We ran PET-MAD-S 1.6 (machine-learned potential) on Mo3 W5 (space group P2, No. 3) (at 4 GPa) and found that its volume per atom is 16 Å³/atom.

We ran MACE-MPA-0 (machine-learned potential) on germanium monohydride (space group P4_2/mmc, No. 131) and found that its volume per atom is 12 Å³/atom.

When Ge1 Ni2 Si1 Ti2 (space group P2_1/m, No. 11) (under biaxial strain of +1% in the (010) plane) is calculated with r²SCAN, the volume per atom is 13 Å³/atom.

When Pb3Nb2O8 (space group C2) is calculated with PET-OMAD-S (machine-learned potential), the volume per atom is 16 Å³/atom.

When unstrained YTaO4 (P2/c) is measured, the volume is 12.22 Å³/atom (diffraction). When M'-yttrium tantalate (space group P2/c, No. 13) (under biaxial strain of -3.6% in the (001) plane) is calculated with PET-OMat-S (machine-learned potential), the volume per atom is 12 Å³/atom.

We ran SevenNet-l3i5 (machine-learned potential) on F6 K1 Rb1 Zn2 (space group P4/mmm, No. 123) and found that its volume per atom is 14 Å³/atom.

When Fe1 Ru1 (space group P4/nmm, No. 129) is calculated with AM05, the volume per atom is 12 Å³/atom.

In experiments on unstrained Ge3Bi2Te6 (R3m), the volume is 28.37 Å³/atom (diffraction). When Ge3Bi2Te6 (space group R3m) (+0.5% biaxial strain in the (0001) plane) is calculated with r²SCAN+rVV10, the volume per atom is 31 Å³/atom.